Computed values

Hf(CN2)2 [P2/m]
functional: r²SCAN+rVV10
net spin moment: 0.00 Bohr magnetons per atom

Al8Fe4Np [I4/mmm]
functional: r²SCAN
net spin moment: 0.28 Bohr magnetons per atom

Sn2LiTe3 [P-3m1]
functional: r²SCAN
net spin moment: 0.00 Bohr magnetons per atom

AlFeLiF6 [C2]
functional: r²SCAN+U
remark: the magnetic order is undecided
net spin moment: 0.00 Bohr magnetons per atom

SmNiAs [P63/mmc]
functional: GGA-PBE
remark: 4f moments left out
net spin moment: 0.00 Bohr magnetons per atom

BeNi8GdSi4 [I4/mcm]
functional: r²SCAN
remark: the magnetic order is undecided
net spin moment: 0.00 Bohr magnetons per atom

Na2CrO4-type CoLiPO4
functional: r²SCANh
net spin moment: 0.00 Bohr magnetons per atom
lab value: CoLiPO4 (olivine, orthorhombic, Pnma): saturation moment per atom 0.5143 μB (along b, pulsed-field magnetization)

Mn3O4(OH)2 [C2]
functional: r²SCAN+U
net spin moment: 1.00 Bohr magnetons per atom

Li5MnCl7 [P2/m]
functional: r²SCAN+U+rVV10
remark: the magnetic order is undecided
net spin moment: 0.38 Bohr magnetons per atom

TaLuO4 [P4/nbm]
functional: r²SCAN
net spin moment: 0.00 Bohr magnetons per atom

NiSr2O3Cl [P4/nmm]
functional: r²SCAN+rVV10
remark: the magnetic order is undecided
net spin moment: 0.14 Bohr magnetons per atom

CrFeCsF7 [P21]
functional: r²SCAN+U
remark: the magnetic order is undecided
net spin moment: 0.20 Bohr magnetons per atom

Ni8Fe4Y [I4/mmm]
functional: r²SCAN
net spin moment: 1.22 Bohr magnetons per atom

Fe3CuO5 [C2/m]
functional: r²SCAN+rVV10
net spin moment: 0.00 Bohr magnetons per atom

Fe2NaOF5 [Imm2]
functional: r²SCAN+U
net spin moment: 0.00 Bohr magnetons per atom

Cu2BiF7 [C2/c]
functional: r²SCAN
net spin moment: 0.00 Bohr magnetons per atom